Simulation summary

Crystal; Space group; System; Method; Remark; Result; observed
orthorhombic AlPt2Lu2; No. 71; at the lattice parameters of Lu2Ni2Al; SevenNet-l3i5 (machine-learned potential); without LO-TO splitting; top optical phonon 378 cm⁻¹; -
triclinic CdZn3Hg2Se6; No. 1; -; DFT (r2SCAN); -; mean electron mass 0.07 electron masses; -
orthorhombic In2Zn; No. 65; -; DFT-PBEsol; -; volume 22 Å³ per atom; -
GaSbO4; P2/c; -; hybrid DFT (HSE06); -; calculated band gap 3.3 eV; -
monoclinic LaO2; No. 12; -; DFT (LDA); -; volume 15 Å³ per atom; -
tetragonal AgCrHf; No. 129; -; DFT-PBEsol; -; lowest optical phonon at the zone centre (negative if imaginary) 50.02 cm⁻¹; -
V5Al; Cmmm; -; DFT-PBEsol; -; "density of states within about 0.2 eV of the Fermi level 0.982 states/eV per atom; shear modulus (Hill average) 64.58 GPa; Young's modulus (Hill average) 172.9 GPa; Drude plasma energy (mean over directions) 3.878 eV; resistivity times mean free path, ρλ (mean over directions) 9.643 10⁻¹⁶ Ω m²; Poisson's ratio (Hill average) 0.339"; -
cubic ZnTlF3; No. 221; -; mBJ; -; calculated smallest direct gap 5.401 eV; -
monoclinic LaAcCs2Se3S; No. 6; -; TM; doubtful; mean electron mass 0.54 electron masses; -
rhombohedral SnLa2BaO6; No. 146; -; MACE-MPA-0 (machine-learned potential); -; lowest optical phonon at the zone centre (negative if imaginary) 74.98 cm⁻¹; -
tetragonal GaIn5Pd2Ir4; No. 139; -; DFT-PBEsol; -; "density of states within about 0.4 eV of the Fermi level 0.273 states/eV per atom; shear modulus (Hill average) 60.24 GPa; Young's modulus (Hill average) 162.7 GPa; highest zone-centre vibration of the computed cell 213.8 cm⁻¹; energy of mixing from Ir2PdGa3 and Ir2PdIn3 in the P4/mmm structure 7.555 meV/atom; Poisson's ratio (Hill average) 0.350"; -
LaPtGa; P63/mmc; -; DFT (r2SCAN); -; resistivity times mean free path, ρλ (along c) 10.98 10⁻¹⁶ Ω m²; -
hcp elemental cadmium; -; -; DFT (r2SCAN); -; volume 22 Å³ per atom; volume 21.59 Å³/atom (diffraction)
YTlSe2; P63/mmc; +2% biaxial strain in the (0001) plane; PET-OMat-S (machine-learned potential); -; "energy relative to the unstrained cell 5.246 meV/atom; mean in-plane stress, positive in tension 1.397 GPa"; -
rhombohedral AlKC2O6; No. 148; -; r2SCAN-L; -; volume 11 Å³ per atom; -
cubic In3RuBa; No. 221; -; SevenNet-0 (machine-learned potential); -; energy of formation -0.3 eV per atom; -
rhombohedral CrCdF6; No. 148; at the lattice parameters of ZnCrF6; r2SCAN+rVV10; -; largest spin moment on one atom 1.710 μB; -
orthorhombic GaInO3; No. 36; -; DD-r2SCANH; -; calculated band gap 4.5 eV; GaInO3 (β-Ga2O3 type, C2/m): band gap 3.3 eV (approximate)
cubic Mn4ZrSc; No. 216; -; DFT (r2SCAN); doubtful: the cells may be in different spin or electronic states, so their differences needn't come from the stated change; bulk modulus 81 GPa; -
monoclinic Zn2MgSrSi2; No. 12; -; DFT-PBEsol; -; density of states within about 0.4 eV of the Fermi level 0.217 states/eV per atom; -
Ti2Pt2SiGe; P-4m2; -; PET-OMAD-S (machine-learned potential); -; "shear modulus (Hill average) 63.81 GPa; Young's modulus (Hill average) 169.4 GPa; highest zone-centre vibration of the computed cell 361.0 cm⁻¹; energy of mixing from TiPtGe and TiPtSi in the F-43m structure -0.795 meV/atom; Poisson's ratio (Hill average) 0.328; longitudinal speed of sound in a polycrystal 5.095 km/s"; -
orthorhombic SnHgAg2S2Se2; No. 42; -; hybrid DFT (HSE06); doubtful: it includes the strain energy of another functional's geometry; energy of formation -0.3 eV per atom; -
hexagonal Ir3YB2; No. 191; -; DFT (LDA); doubtful: it includes the strain energy of another functional's geometry; energy of formation -0.7 eV per atom; -
tetragonal Li3NaSe2; No. 115; at the lattice parameters of NaLi3S2; DD-r2SCANH; -; calculated band gap 4.8 eV; -